Computed values

formula & space group & system & functional & remark & result & observed \\
\hline
WV$_{4}$Hf & F-43m, no. 216 & - & MACE-MPA-0 (machine-learned potential) & - & G$_{H}$ 72.54 GPa; aggregate Young's modulus Y (VRH) 194.7 GPa; C$_{11}$ 281.1 GPa; C$_{12}$ 167.3 GPa; C$_{44}$ 85.29 GPa; Hill-averaged Poisson ratio 0.342 & - \\
Bi$_{2}$SrO$_{6}$ & P-31m, no. 162 & - & GGA-PBEsol & - & frequency of the lowest Γ-point optical mode (negative values denote imaginary frequencies) 80.81 cm-1; mean clamped-ion dielectric constant 4.456; long-wavelength refractive index n$_{∞}$ averaged over polarisation directions 2.111; double refraction (n$_{e}$ − n$_{o}$) -0.338 & - \\
Mo$_{9}$WNb$_{2}$ & Immm, no. 71 & - & r2SCAN meta-GGA & - & mean density of states in a window of roughly ±0.4 eV centred on E$_{F}$ 0.526 states/eV per atom; highest zone-center phonon frequency of the computed cell 269.1 cm-1 & - \\
AgCd2GaS4 & I-42m & - & HSE06 hybrid DFT & - & theoretical band gap 2.13 eV & AgCd2GaS4 (Pmn21): band gap 2.28 eV (single crystal, 297 K, optical absorption edge) \\
B$_{2}$AsN & P-4m2, no. 115 & under biaxial strain of +0.5% in the (001) plane & MACE-MPA-0 (machine-learned potential) & doubtful: it relaxed to a cell whose proportions differ from the given one's by over 8% & frequency of the lowest Γ-point optical mode (negative values denote imaginary frequencies) 314.2 cm-1 & - \\
CuTi$_{3}$ & Pm-3n, no. 223 & - & PET-MAD-S 1.6 (machine-learned potential) & - & average volume per atom 15.4 Å³ per atom & CuTi3 (P4/mmm): volume 15.53 Å³/atom (diffraction) \\
Bi$_{2}$Mn$_{2}$Sr & P-3m1, no. 164 & - & SevenNet-0 (machine-learned potential) & not the ground state; without LO-TO splitting & highest-frequency Γ mode without LO–TO splitting 145 cm-1 & - \\
CuAgAsO$_{4}$ & I-4, no. 82 & - & SevenNet-0 (machine-learned potential) & - & enthalpy of formation -0.80 eV per atom & - \\
CaNi4S6O2 & R-3m & - & HSE06 hybrid DFT & doubtful & average volume per atom 18.8 Å³ per atom & - \\
Au$_{3}$LiNa$_{2}$C$_{6}$ & R32, no. 155 & - & HISS & - & average volume per atom 19.9 Å³ per atom & - \\
β-HfNBr & R-3m, no. 166 & - & DD-r2SCANH+SOC & - & theoretical band gap 3.30 eV & - \\
WZrHfC$_{2}$ & R3m, no. 160 & - & HSEsol & - & mean density of states in a window of roughly ±0.2 eV centred on E$_{F}$ 0.224 states/eV per atom & - \\